When hexagonal LaSH [P-6m2, hexagonal] (at 3 GPa) is calculated with LDA, the theoretical direct band gap is 2.135 eV. When tetragonal BaRuPF [P4/nmm, tetragonal] (+2% uniaxial strain along [100], other dimensions held) is calculated with revTPSS, the theoretical VBM–CBM gap is 0.00 eV. We ran PBEsol on hexagonal CaAuAs [P-6m2, hexagonal] (+2.4% uniaxial strain along [1-100]) and found that its reflectivity at 589 nm is 46.64 %, its refractive index at a wavelength of 589 nm is 3.691, its extinction coefficient κ (λ = 589 nm) is 2.380, its refractive index at a wavelength of 193 nm is 1.624 and its extinction coefficient κ (λ = 193 nm) is 1.843. When L10 iron platinum is calculated with PBEsol, the density of states N(E) averaged over approximately E_F ± 0.2 eV is 0.639 states/eV per atom, the ⟨v_F⟩ is 5.038 10⁵ m/s, the spin polarisation in the vicinity of the Fermi level is -35.83 %, the highest spin moment of any atom is 2.834 Bohr magnetons, the magnetocrystalline anisotropy energy (positive for an easy axis) is 1.464 meV atom⁻¹ and the uniaxial magnetocrystalline anisotropy constant K_u (positive for easy axis) is 17.51 MJ/m³. In the lab, it shows an ordered moment of 2.8 μB (for Fe, by neutron diffraction, on a bulk sample). In the lab, FePt (L1_0, P4/mmm) shows a magnetic anisotropy constant of 7 MJ/m³ (uniaxial). When Ta4NbGa3 [I4/mmm] is calculated with LAK, the reflectivity at 589 nm is 54.69 %, the refractive index at a wavelength of 589 nm is 3.253, the refractive index at a wavelength of 193 nm is 1.914 and the extinction coefficient κ (λ = 193 nm) is 2.397. We ran HSE06 on monoclinic CdTiSi2O7 [C2, monoclinic] (on the lattice of CdZrSi2O7) and found that its theoretical VBM–CBM gap is 4.23 eV. We ran optB88-vdW on rhombohedral La3Pt7Pd2 [R-3m, rhombohedral] and found that its density of states N(E) averaged over approximately E_F ± 0.4 eV is 0.627 states/eV per atom. When tetragonal K2BaIrO4 [I-4m2, tetragonal] (+2% biaxial strain in the (001) plane) is calculated with AK13, the net spin moment is 0.00 μB per atom.